First-principles data

According to HISS, BaV2CoO8 (10-10) (space group P-3, no. 147) (13.4 Å thick layer) has an ionization energy of 9.13 eV.

According to HSE06, the (100) surface of InAlO3 (space group Pnma) (5.2 Å film) has an electron affinity χ of 4.22 eV.

According to SevenNet-l3i5 (machine-learned potential), the (110) surface of Cu2ZrS3 (space group C2/m) (10.9 Å film) has a surface formation energy of 0.46 J m-2.

According to HSE06, CaRhGa3 (100) (space group I4mm, no. 107) (10.5 Å thick layer) has an E_vac − E_F of 3.83 eV.

According to r2SCAN+SOC, a substitutional strontium dopant in rhombohedral bismuth (space group R-3m, no. 166) (1/32 substitution) has an electronic DOS in a window of about ±0.4 eV centered on the Fermi energy of 0.276 states/eV per atom.

At the PBEsol level, TiTa (001) (space group P4/nmm, no. 129) (6.4 Å thick layer) shows an electronic DOS in a window of about ±0.2 eV centered on the Fermi energy of 1.140 states/eV per atom.

At the r2SCAN level, the (010) surface of Fe2Pt3 (space group Fdd2) (9.7 Å film) (remark: doubtful: it includes the strain energy of another functional's geometry) shows a surface formation energy of 1.88 J m-2.

According to HSE06, P substituting for C in rock-salt NbC (space group Fm-3m) (1 in 27) (remark: doubtful) has a substitution energy of 1.41 eV.

According to BEEF-vdW, a neutral vacancy on the selenium sublattice in Sc2AsSe (space group P4/mmm, no. 123) (32-atom supercell, referenced to the pure elements) (remark: doubtful: it includes the strain energy of another functional's geometry) has a formation enthalpy of 3.74 eV.

At the r2SCAN level, TlHgAsS3 (space group Cmce, no. 64) shows a calculated maximum bandgap in the neighbourhood of the Fermi energy of 1.750 eV and a calculated HOMO-LUMO gap of 1.750 eV.

At the HISS level, CaNiSi3 (space group I4mm) shows an electronic DOS in a window of about ±0.4 eV centered on the Fermi energy of 0.220 states/eV per atom.

At the PBEsol level, a neutral vacancy on the molybdenum sublattice (site 1 of 3) in WMo5N6 (space group R32, no. 155) (48-atom supercell, referenced to the pure elements) shows a formation enthalpy of -0.82 eV.

At the r2SCAN+D3(BJ)+SOC level, the (100) surface of α-YSF (space group P4/nmm) (14.9 Å film) shows a calculated E_gap of 2.09 eV.

At the r2SCAN+SOC level, antimony on the arsenic site in Cu3AsSe4 (space group P-43m, no. 215) (1/8 substitution) shows an electronic DOS in a window of about ±0.4 eV centered on the Fermi energy of 0.410 states/eV per atom.

At the SevenNet-0 (machine-learned potential) level, Cu5Ge (100) (space group C2/m, no. 12) (11.4 Å thick layer) shows a surface formation energy of 1.35 J m-2.

At the mBEEF level, InGa3Al2N4P2 (space group C2, no. 5) (remark: doubtful: it includes the strain energy of another functional's geometry) shows a heat of formation of -0.47 eV atom⁻¹.

According to r2SCAN, perovskite copper selenite (space group Pnma, no. 62) has a maximum spin magnetic moment on a single atom of 0.656 μ_B. Experimentally, CuSeO3 (P21/c) has an ordered moment of 0.73 μB (for Cu, the larger of two copper sites' moments, at 1.5 K, by neutron diffraction, on a powder and a single crystal).

According to PBEsol, neutral antisite silicon on the gallium sublattice in PtGaSi (space group F-43m, no. 216) (simulation box of 48 atoms) (remark: doubtful) has an electronic DOS in a window of about ±0.4 eV centered on the Fermi energy of 0.370 states/eV per atom.

At the PBEsol level, La4HfTi2O12 (space group R-3) shows a m_h* (harmonic average over directions) of 1.183 m_e and an enthalpy of mixing ΔH_mix from the R-3 end members La4Ti3O12 and La4Hf3O12 of 10.81 meV per atom.

At the PET-MAD-S 1.6 (machine-learned potential) level, a neutral vacancy on the tellurium sublattice (site 1 of 3) in a sheet of PtPdTe3Se (24-atom supercell, referenced to the pure elements) (remark: doubtful: it includes the strain energy of another functional's geometry) shows a formation enthalpy of 1.28 eV.

According to optB86b-vdW, a neutral Ti-on-W antisite (site 1 of 3) in TiTa6W5 (space group Immm) (24-atom cell) has an electronic DOS in a window of about ±0.4 eV centered on the Fermi energy of 0.991 states/eV per atom.

At the PBEsol level, manganese on the ruthenium site (14-fold site) in Ru6GeSi5 (space group Pmmm, no. 47) (1/12 substitution) shows a substitution energy of 0.48 eV.

According to PBEsol, AgPt3Au4Al8 (space group P1) (remark: doubtful: it relaxed to a cell whose proportions differ from the given one's by over 8%) has an electronic DOS in a window of about ±0.4 eV centered on the Fermi energy of 0.209 states/eV per atom and an enthalpy of mixing ΔH_mix from the P-1 end members AgAuAl2 and PtAuAl2 of -6.834 meV per atom.

According to r2SCAN, Ti3Ge2 (100) (space group P4/mbm, no. 127) (6.7 Å thick layer) has an E_vac − E_F of 3.94 eV.

At the LDA level, a neutral vacancy on the iodine sublattice (site 2 of 4) in Tl2ZnI4 (space group P21, no. 4) (28-atom supercell, referenced to the pure elements) (remark: doubtful: it includes the strain energy of another functional's geometry) shows a formation enthalpy of 3.32 eV.

According to r2SCAN, oxygen on the nitrogen site (6-fold site) in Mg5ZnN4 (space group Pmmn, no. 59) (1/16 substitution) has a length of lattice vector a of 6.697 Å, a unit-cell parameter b of 7.136 Å, a unit-cell parameter c of 5.146 Å, a ⟨d_NN⟩ (dopant site, 6-fold coordination) of 2.210 Å and a change in average atomic volume of 1.290 %.

According to PET-OMAD-S (machine-learned potential), a neutral Al vacancy (site 2 of 4) in Sr3CaAl8 (space group Cm) (36-atom cell, from the pure elements) has a formation enthalpy of 1.27 eV.

According to LDA+U, FeB4O7 (space group Cmcm) has a maximum spin magnetic moment on a single atom of 3.575 μ_B.

At the r2SCAN level, LiFePb2O6 (010) (space group C2/c, no. 15) (7.9 Å thick layer) (remark: not the ground state) shows a surface formation energy of 0.93 J m-2.

At the r2SCAN level, silver on the magnesium site in zinc-blende magnesium selenide (space group F-43m, no. 216) (1/27 substitution) shows a length of lattice vector a of 5.950 Å, a ⟨d_NN⟩ (dopant site, 4-fold coordination) of 2.636 Å and a change in average atomic volume of 0.148 %.

At the SCAN+rVV10 level, HfTiB4 (100) (space group I-4m2, no. 119) (9.5 Å thick layer) shows an E_vac − E_F of 4.71 eV.

According to PET-MAD-S 1.6 (machine-learned potential), silver on the tungsten site in delta-tungsten mononitride (space group P-6m2, no. 187) (1/18 substitution) has a substitution energy of 0.71 eV.